First-principles data

With an optimally tuned hybrid with spin-orbit coupling, we obtain for rhombohedral K3B6O10Br (R3m) (structure relaxed at the r²SCAN level) a calculated band gap of 8.95 eV.
With OFR2, we obtain for zincblende HgSe an isotropic shear modulus of 13.0 GPa, an isotropic Young's modulus of 36.0 GPa, an isotropic Poisson's ratio of 0.383, an elastic constant C11 of 60.0 GPa, an elastic constant C12 of 46.7 GPa and an elastic constant C13 of 46.7 GPa. Experiment gives it a shear modulus of 14.8 GPa (isotropic average of measured elastic constants), a Poisson's ratio of 0.361 (isotropic average of measured elastic constants), a C11 of 61 GPa (cubic) and a C12 of 44 GPa (cubic).
Calculations on Tl2Te3 (Cc) with revTPSS yield a formation energy of -0.15 eV/atom. In experiments on Tl2Te3 (C2/c), the formation enthalpy is -90.2 kJ/mol (at 298 K, by electromotive force measurements).
With MS2, we obtain for witherite (BaCO3) a calculated least direct gap of 4.90 eV.
With B3LYP, we obtain for benitoite (BaTiSi3O9) a bulk modulus of 115 GPa. When it is measured, the bulk modulus is 117.9 GPa (benitoite, low-pressure hexagonal, single crystal, single-crystal X-ray diffraction compression).
Calculations on cubic EuF2 with r2SCANh yield a TO phonon at Γ of 191 cm⁻¹. As measured, it has a zone-centre TO phonon of 194 cm⁻¹ (fluorite, 298 K).
Calculations on rhombohedral Ca2N (R-3m) with r2SCANh yield a volume of 24.0 Å³/atom. In experiments on Ca2N (R-3m), the volume is 24.02 Å³/atom (298 K, diffraction).
With vdW-DF3-opt2, we obtain for ilmenite FeTiO3 (R-3) a lattice constant a of 5.048 Å and a lattice constant c of 13.935 Å. Experiment gives it a = 5.093, c = 14.055 Å (ilmenite, 298 K, X-ray diffraction).
With PBEsol with ACBN0's U's, we obtain for Tm2CdS4 thiospinel (structure relaxed at the r²SCAN level) (remark: 4f levels left out) a calculated band gap of 2.41 eV. When Tm2CdS4 (Fd-3m) is measured, the band gap is 2.4 eV (spinel).
Calculations on Tl3AsSe3 (R3m) with optB86b-vdW yield a volume of 29.0 Å³/atom. As measured, it has a volume of 28.50 Å³/atom (diffraction).
With vdW-DF-cx, we obtain for SrIn2As2 (P63/mmc) a lattice constant a of 4.240 Å and a lattice constant c of 18.018 Å. Experiment gives SrIn2As2 (P63/mmc) a = 4.222, c = 18.11 Å (hexagonal EuIn2P2 type, single crystal, 200 K, single-crystal X-ray diffraction).
With HSE06+D3, we obtain for orthorhombic FeOCl (Pmmn) a spin moment of Fe of 3.92 μB.
With HSE06, we obtain for monoclinic KYbSiS4 (P2_1) a calculated band gap of 2.12 eV. Experimentally, KYbSiS4 (monoclinic) has a band gap of 2.34 eV (single crystal).
Calculations on monoclinic Tl2SnS3 (C2/m) with r2SCANh yield a formation energy of -0.51 eV/atom.
With r2SCAN+rVV10, we obtain for antifluorite Li2Te (Fm-3m) a lattice constant a of 6.481 Å. When Li2Te (Fm-3m) is measured, a = 6.504 Å (antifluorite).
With PBE, we obtain for ottemannite Sn2S3 (Pnma) a volume of 25.5 Å³/atom. Experimentally, it has a volume of 23.34 Å³/atom (diffraction).
Calculations on Magnéli phase V4O7 with PBE+U yield a calculated least direct gap of 0.61 eV. In the lab, V4O7 (P-1) shows a band gap of 0.15 eV.
With r2SCANh, we obtain for cubic CoSe2 (Pa-3) a calculated band gap of 0.00 eV. When CoSe2 (Pa-3) is measured, the band gap is 0 eV (pyrite, a metal, no gap).
With r2SCAN+D3, with HSE06's ε∞, we obtain for ilmenite NiTiO3 (R-3) a static dielectric constant of 18.7. When it is measured, the static permittivity is 18 (ceramic).
Calculations on rock-salt LaS (Fm-3m) with rVV10 yield a TO phonon at Γ of 251 cm⁻¹.
With revPBE, we obtain for spinel CdIn2O4 a lattice constant a of 9.383 Å. When it is measured, a = 9.166 Å (diffraction).
Calculations on monoclinic CeMoO4Cl (Pc) with BLYP yield a volume of 17.0 Å³/atom. Experimentally, it has a volume of 15.71 Å³/atom (297 K, diffraction).
With HSE06, we obtain for BaTm2ZnO5 (Pnma) (remark: 4f levels left out) a calculated least direct gap of 4.75 eV.
With LDA, we obtain for B1 CaTe a volume of 30.0 Å³/atom. Experiment gives it a volume of 31.93 Å³/atom (diffraction).